Q: What does PBE give for YInN₂ (yttrium indium nitride) (P4/mmm, No. 123)?
A: The enthalpy of formation is -0.7 eV per atom.

Q: What does PBEsol give for a two-dimensional crystal of Sc₂PCl₂I?
A: The ionisation energy is 4.7 eV.

Task: estimate the MACE-MPA-0 (machine-learned potential) result for ordered AlP₀.₂₅As₀.₇₅ (Cm, No. 8) (remark: without LO-TO splitting).
Answer: top zone-centre optical mode 389 1/cm

Q: What does PBEsol give for NiRu₃GeSi (Pmn2₁, No. 31)?
A: The mean bond length at the Ru site for 13-fold coordination is 2.687 Å.

Q: What does PBE+U give for the ilmenite-type MgTiO₃ (0001) surface (thickness t = 18.5 Å)?
A: The ionisation energy is 5.7 eV.

In experiments on MnSb (P63/mmc), a = 4.157, c = 5.765 Å (diffraction) and the density is 6.9 g/cm³.
Task: estimate the PBE result for NiAs-type MnSb (P63/mmc).
Answer: length of lattice vector a 4.096 Å, c-axis lattice parameter 5.594 Å, crystallographic density Dx 7.221 g/cc, mean nearest-neighbor separation 2.747 Å and mean bond length at the Sb site for 6-fold coordination 2.747 Å

Q: What does PET-MAD-S 1.6 (machine-learned potential) give for ordered Ta₀.₈Nb₀.₂C (R-3m, No. 166)?
A: The enthalpy of formation is -0.7 eV per atom.

Task: estimate the LDA result for ordered Na₂Se₀.₅S₂.₅ (Cm, No. 8).
Answer: average volume per atom 20 Å^3/atom

When GeSe (Pnma) is measured, the band gap is 1.13 eV (single crystal, room-temperature absorption).
Task: estimate the HSE06@PBE result for rhombohedral GeSe (R3m, No. 160).
Answer: calculated band-gap energy 0.4 eV

Task: estimate the PBEsol result for HfSnS₄ (hafnium tin sulfide) (Pc, No. 7).
Answer: bulk modulus K 87 GPa

Q: What does r2SCAN give for Cd₂ZnS₃ (cadmium zinc sulfide) (Imm2, No. 44)?
A: The length of lattice vector a is 4.013 Å, the lattice constant b is 12.12 Å and the c-axis lattice parameter is 5.744 Å.

Task: estimate the PBE0@PBE result for Cs2CdCl3F (I4mm).
Answer: calculated band-gap energy 5.3 eV

Q: What does PBEsol give for Hg-site Cd in CaHgBi intermetallic (F-43m, No. 216) (1 in every 8 substituted)?
A: The energy of substitution is 0.3 eV.

Task: estimate the PBE result for Ba₄HfZrSn₂O₁₂ (I4/mmm, No. 139).
Answer: average volume per atom 15 Å^3/atom

Task: estimate the r2SCAN result for a (100)-oriented surface of IrCoNiSi₆ (iridium cobalt nickel silicide) (I4mm, No. 107) (thickness t = 5.8 Å).
Answer: E_vac − EF 5.0 eV

Q: What does HSE06 give for a (11-20)-oriented surface of K₄ZnP₂ (potassium zinc phosphide) (R-3m, No. 166) (thickness t = 5.7 Å)?
A: The calculated lowest direct bandgap is 0.975 eV.

Task: estimate the optB88-vdW result for Zn₃CdTe₃Se (R3m, No. 160).
Answer: electron band mass 0.07 mₑ

Q: What does PET-OMAD-S (machine-learned potential) give for RbBa₂PCl₂ (P-6m2, No. 187)?
A: The lowest optical-branch frequency at the BZ center (negative for an imaginary mode) is 40.80 1/cm.

Task: estimate the HSEsol result for a two-dimensional crystal of SnGeBi₂Sb₂Te₈ (remark: doubtful: it includes the strain energy of another functional's geometry).
Answer: E_mix (reference: GeBiSbTe₄ and SnBiSbTe₄ sheets of the same type) 1.928 meV per atom

Q: What does PBEsol give for a neutral Ti vacancy in half-Heusler TiCoSb (F-43m) (24-atom cell)?
A: The calculated HOMO-LUMO gap is 0.000 eV.

Q: What does PBE+D3(BJ) give for S-site P in NbSSe (R3m, No. 160) (P doping level: 14.3%)?
A: The near-Fermi-level density of states (DOS, window half-width ≈ 0.4 eV) is 0.502 states/eV per atom.

Q: What does r2SCAN give for a (101)-oriented surface of TaP₄ (tantalum phosphide) (P4/mmm, No. 123) (thickness t = 10.8 Å)?
A: The near-Fermi-level density of states (DOS, window half-width ≈ 0.2 eV) is 0.420 states/eV per atom.

Task: estimate the SevenNet-0 (machine-learned potential) result for the α-Ta₂C (10-10) surface (P-3m1, No. 164) (thickness t = 8.0 Å).
Answer: surface energy 3.1 J/m2

Task: estimate the PBEsol result for Te-site P (site 1 of 2) in Cd₃SSeTe (P3m1, No. 156) (P doping level: 16.7%).
Answer: calculated HOMO-LUMO gap 0.000 eV